{"formula": "cubic perovskite CrO3Sr", "sg": "No. 221", "xc": "PBEsol", "compression modulus [GPa]": 193, "experimental value": "bulk modulus 178 GPa (perovskite, 298 K, high-pressure x-ray diffraction)"}
{"formula": "AgCu3Ni2Sn2", "sg": "Pmm2", "xc": "PET-OMat-S (machine-learned potential)", "compression modulus [GPa]": 116}
{"formula": "orthorhombic LaSb3W", "sg": "No. 57", "xc": "SevenNet-l3i5 (machine-learned potential)", "compression modulus [GPa]": 67}
{"formula": "tetragonal ordered Ge0.2Si0.8C", "sg": "No. 119", "case": "with the lattice vectors of PbSi4C5", "xc": "PET-MAD-S 1.6+D3(BJ) (machine-learned potential)", "compression modulus [GPa]": 147}
{"formula": "orthorhombic Al2As2BSb", "sg": "No. 44", "xc": "PBEsol", "compression modulus [GPa]": 80}
{"formula": "cubic ordered Ta0.5Nb0.5W", "sg": "No. 216", "xc": "PET-OMat-S (machine-learned potential)", "compression modulus [GPa]": 232}
{"formula": "tetragonal C2NbTi", "sg": "No. 123", "xc": "revPBE", "compression modulus [GPa]": 272}
{"formula": "trigonal C2SiTi", "sg": "No. 156", "xc": "PBEsol", "compression modulus [GPa]": 192}
{"formula": "orthorhombic CHfNTi3", "sg": "No. 38", "xc": "PET-OMAD-S (machine-learned potential)", "compression modulus [GPa]": 183}
{"formula": "1T-PtS2", "sg": "No. 164", "xc": "rev-vdW-DF2", "compression modulus [GPa]": 52}
{"formula": "trigonal Bi2CaMg2", "sg": "No. 164", "xc": "PBEsol+D3(BJ)-ATM", "compression modulus [GPa]": 42, "experimental value": "bulk modulus 36 GPa (resonant ultrasound spectroscopy)"}
{"formula": "trigonal SeTe2Zn3", "sg": "No. 156", "xc": "r²SCAN", "compression modulus [GPa]": 54}
{"formula": "hexagonal BrNa", "sg": "No. 194", "case": "B4-type starting model", "xc": "PET-MAD-S 1.6 (machine-learned potential)", "compression modulus [GPa]": 17, "experimental value": "BrNa (NaCl structure, Fm-3m): bulk modulus 19.9 GPa (298 K, adiabatic)"}
{"formula": "anti-K2NiF4-type Ca4OSb2", "xc": "PBEsol", "compression modulus [GPa]": 54}
{"formula": "orthorhombic CrFe2", "sg": "No. 69", "xc": "MEAM (force field)", "compression modulus [GPa]": 185}
{"formula": "tetragonal Co6MnPt", "sg": "No. 123", "xc": "PET-OMat-S (machine-learned potential)", "compression modulus [GPa]": 80}
{"formula": "orthorhombic C3Ta2W", "sg": "No. 63", "xc": "PBEsol", "compression modulus [GPa]": 360}
{"formula": "cubic Co3NPb", "sg": "No. 221", "xc": "PET-OMat-S (machine-learned potential)", "compression modulus [GPa]": 145}
{"formula": "cubic PtSiTi", "sg": "No. 216", "xc": "PBE+SOC", "compression modulus [GPa]": 166}
{"formula": "hexagonal Hf2N2S", "sg": "No. 194", "xc": "PBEsol", "compression modulus [GPa]": 184}
{"formula": "NaLiTaNbO6", "sg": "R3", "xc": "MACE-MPA-0 (machine-learned potential)", "compression modulus [GPa]": 91}
{"formula": "monoclinic Ag5Au3", "sg": "No. 6", "xc": "EAM (force field)", "compression modulus [GPa]": 116}
{"formula": "cubic CaGa5", "sg": "No. 216", "xc": "MACE-MPA-0 (machine-learned potential)", "compression modulus [GPa]": 41}
{"formula": "3R-S2W", "xc": "rev-vdW-DF2", "compression modulus [GPa]": 59, "experimental value": "S2W (P63/mmc): bulk modulus 61 GPa"}
{"formula": "tetragonal MoN2Ti", "sg": "No. 123", "xc": "PET-OMAD-S (machine-learned potential)", "compression modulus [GPa]": 300}
{"formula": "Sr2ZrTiO6", "sg": "P4/mmm", "xc": "rigid-ion Morse (force field)", "compression modulus [GPa]": 174}
{"formula": "rock-salt InP", "xc": "PET-OMAD-S (machine-learned potential)", "compression modulus [GPa]": 80, "experimental value": "bulk modulus 130 GPa (NaCl, high-pressure phase, extrapolated to zero pressure, ADXD)"}
{"formula": "cubic MoZn3", "sg": "No. 221", "xc": "rev-vdW-DF2", "compression modulus [GPa]": 143}
{"formula": "cubic CdS", "sg": "No. 216", "xc": "PBE+D3(BJ)", "compression modulus [GPa]": 60, "experimental value": "CdS (P63mc): bulk modulus 60.7 GPa"}
{"formula": "AgCu2Sn", "sg": "Pmm2", "xc": "PET-OMat-S (machine-learned potential)", "compression modulus [GPa]": 90}
{"formula": "orthorhombic AgAl2Cu", "sg": "No. 25", "xc": "PBE", "compression modulus [GPa]": 99}
{"formula": "monoclinic La2LuO6Sc", "sg": "No. 6", "xc": "MACE-MPA-0 (machine-learned potential)", "compression modulus [GPa]": 85}